Benchmark for C9H6S2 (P-1)

Volume
- calculated, r2SCAN+rVV10: 11.16 Å³/atom
- lab: 11.48 Å³/atom (90 K, diffraction)